Computed values

| crystal | symmetry | system | functional | remark | result | experimental value |
|---|---|---|---|---|---|---|
| D023 zirconium trialuminide | I4/mmm | (100) face, film thickness 10.0 Å | DFT (r2SCAN) | - | density of states within about 0.2 eV of the Fermi level 0.389 states/eV per atom | - |
| rock-salt TiC | Fm-3m | - | DFT-PBEsol | - | density of states within about 0.4 eV of the Fermi level 0.159 states/eV per atom; shear modulus (Hill average) 191.2 GPa; Young's modulus (Hill average) 463.5 GPa; elastic constant C11 554.4 GPa; elastic constant C12 125.5 GPa; elastic constant C44 177.1 GPa | shear modulus = 186 GPa (single crystal, 298 K), Young's modulus = 450 GPa, C11 = 524.5 GPa (single crystal, 298 K), C12 = 113 GPa (cubic, single crystal, 298 K), C44 = 177 GPa (single crystal) |
| spinel tin nitride | - | V_{Sn}^0 (6-fold site), supercell size: 28 atoms, chemical potential limit: Sn-rich | PBE+D3 | doubtful: it includes the strain energy of another functional's geometry | formation energy 7.53 eV | - |
| C15 ZrV2 | Fd-3m | Hf_{Zr}, substituted fraction x = 1/8 | optB86b-vdW | - | substitution energy -0.05 eV | - |
| hafnium manganese germanide (HfMnGe) | P-62m | (10-10) face, film thickness 17.0 Å | DFT-PBEsol | - | work function 3.83 eV | - |
| o-hafnia | Pca21 | (010) face, film thickness 5.0 Å | DFT (r2SCAN) | - | calculated band gap 4.05 eV | bulk HfO2 (phase not stated): band gap = 5.6 eV |
| rock-salt lead telluride | - | - | hybrid DFT (HSE06) | - | calculated smallest direct gap 1.051 eV | smallest direct gap = 0.32 eV (rocksalt, 300 K) |
| aluminum monoxycarbide | P-6m2 | (11-20) face, film thickness 6.9 Å | HSE06@PBE | - | electron affinity 2.52 eV | - |
| rhombohedral perovskite BiAlO3 | - | - | HSEsol | - | calculated band gap 3.99 eV | - |
| cobalt nickel silicide (CoNi2Si6) | P-3m1 | (11-20) face, film thickness 3.8 Å | DFT-PBE | doubtful: it includes the strain energy of another functional's geometry | surface energy 1.44 J/m² | - |
| BC2As | Pmm2 | H_{i}^0, +1% biaxial (100) strain, 32-atom supercell, elemental reference states | DFT-PBEsol | - | formation energy -0.07 eV | - |
| Pt-Cu-Al compound PtCuAl3 | P3m1 | Al_{Cu}^0, simulation box of 30 atoms | DFT-PBE | - | mean outward shift of the defect site's first shell of neighbours 0.056 Å; largest shift of a host atom 0.139 Å | - |
| nickel(II) oxide | Fm-3m | (001) face, film thickness 10.2 Å | PET-OMat-S (machine-learned potential) | not the ground state | surface energy 0.92 J/m² | - |
| manganese telluride | P63/mmc | (11-20) face, film thickness 8.3 Å | DFT-PBEsol | not the ground state | mean distance to the nearest neighbour 2.704 Å; distance between the film's outermost nuclei 6.636 Å; shortest distance between two atoms 2.675 Å | - |
| vanadium niobium oxide (VNbO4) | P-421m | - | DFT-PBE | - | density of states within about 0.4 eV of the Fermi level 0.336 states/eV per atom; spin polarisation near the Fermi level 85.82 %; largest spin moment on one atom 1.837 μB | - |
| PdNiGeSi | Pmm2 | - | MACE-MPA-0 (machine-learned potential) | - | elastic constant C44 53.46 GPa; Poisson's ratio (Hill average) 0.353 | - |